According to GFN1-xTB (tight binding), ordered Ga1.5Al0.5O3 (space group Cm) has a volume of 11.1 Å^3/atom.
According to rigid-ion Morse (force field), Sr3Zr2TiO9 (space group Cmmm) has a volume of 13.6 Å^3/atom.
At the PBE level, indium monobismuthide (space group P4/nmm) shows a volume of 31.0 Å^3/atom. As measured, it has a volume of 29.88 Å³/atom (diffraction).
According to PET-MAD-S 1.6 (machine-learned potential), In3Al2BN6 (space group P31m) (-0.5% uniaxial strain along [0001]) has a volume of 12.0 Å^3/atom.
According to PET-MAD-S 1.6 (machine-learned potential), hcp Y (space group P63/mmc) (at 8 GPa) has a volume of 27.6 Å^3/atom. Experiment gives Y (P63/mmc) at ambient pressure a volume of 33.01 Å³/atom (diffraction).
At the PBEsol level, Ti2Mo3Ni (space group P3m1) (pressurized to 5 GPa) shows a volume of 14.6 Å^3/atom.
According to PBEsol, ordered Hf0.5Zr0.5N (space group C2/m) (R-3m configuration) has a volume of 11.6 Å^3/atom.
According to PW91, NaCl-type yttrium monosulphide has a volume of 21.2 Å^3/atom. As measured, YS (Fm-3m) has a volume of 20.65 Å³/atom (diffraction).
At the EAM (force field) level, Co3Pd (space group R-3m) (-1% (0001) biaxial strain) shows a volume of 12.1 Å^3/atom.
At the LDA level, Sc2HgSe2Te2 (space group R3m) shows a volume of 29.1 Å^3/atom.
According to PBEsol, Pt6ZnSn (space group P4/mmm) (-2.4% uniaxial strain parallel to [001]) has a volume of 15.3 Å^3/atom.
At the PBE level, ordered Mg0.5Zn0.5F2 (space group I41/amd) shows a volume of 10.6 Å^3/atom.